First-principles data

Pt<sub>3</sub>SSe<sub>5</sub> [No. 146], (0001) in-plane biaxial strain of -3% by PBE+D3(BJ) => perpendicular strain ε<sub>⊥</sub> along the (0001) normal 5.163 %
SnTiTe<sub>4</sub> [No. 164] by rev-vdW-DF2 => volume 29 Å3/atom
Pb<sub>3</sub>ZrTi<sub>2</sub>O<sub>9</sub> [No. 99], (001) in-plane biaxial strain of -1% by SevenNet-l3i5 (machine-learned potential) (remark: doubtful: it relaxed to a cell whose proportions differ from the given one's by over 8%) => elastic strain energy 1.009 meV/atom, direction-averaged in-plane stress σ<sub>ip</sub> (positive for tension) -1.111 GPa
Gd<sub>2</sub>SeTe [No. 166] by r2SCAN (remark: doubtful: it includes the strain energy of another functional's geometry) => formation enthalpy -1.8 eV atom⁻¹
InGaN<sub>2</sub> [No. 8], -1.6% strain applied along the [100] axis by PBE0@PBE => calculated lowest direct bandgap 1.877 eV [measured: In0.5Ga0.5N (alloy, wurtzite, P63mc): band gap = 1.75 eV (film, 295 K, optical absorption)]
1T-SnSe2 [P-3m1], +2.25% uniaxial strain along [11-20] by GW (G0W0 from PBE) => calculated lowest direct bandgap 1.040 eV [measured: unstrained SnSe2 (CdI2 type (C6), P-3m1): smallest direct gap = 1.62 eV (direct transition, optical absorption)]
L10 TiGa, (001) in-plane biaxial strain of -2.4% by r2SCAN => volume 15 Å3/atom
Fe [No. 225], (110) in-plane biaxial strain of +3% by PBE (remark: doubtful) => elastic strain energy -8.878 meV/atom, direction-averaged in-plane stress σ<sub>ip</sub> (positive for tension) 8.432 GPa
Zr<sub>3</sub>N<sub>2</sub> [No. 167], (10-10) in-plane biaxial strain of -1.5% by SevenNet-l3i5 (machine-learned potential) => elastic strain energy 6.064 meV/atom, direction-averaged in-plane stress σ<sub>ip</sub> (positive for tension) -4.464 GPa
PbO [Pmn21] by SevenNet-0+D3(BJ) (machine-learned potential) => volume 18 Å3/atom [measured: PbO (P4/nmm): volume = 19.84 Å³/atom (diffraction)]
ZrSi<sub>5</sub>N<sub>8</sub> [No. 82] by PBE (remark: doubtful) => direction-averaged hole mass m<sub>h</sub> (harmonic mean) 1.566 mₑ
SnSi<sub>5</sub>C<sub>4</sub>Ge<sub>2</sub> [No. 146] by MACE-MPA-0 (machine-learned potential) => formation enthalpy 0.3 eV atom⁻¹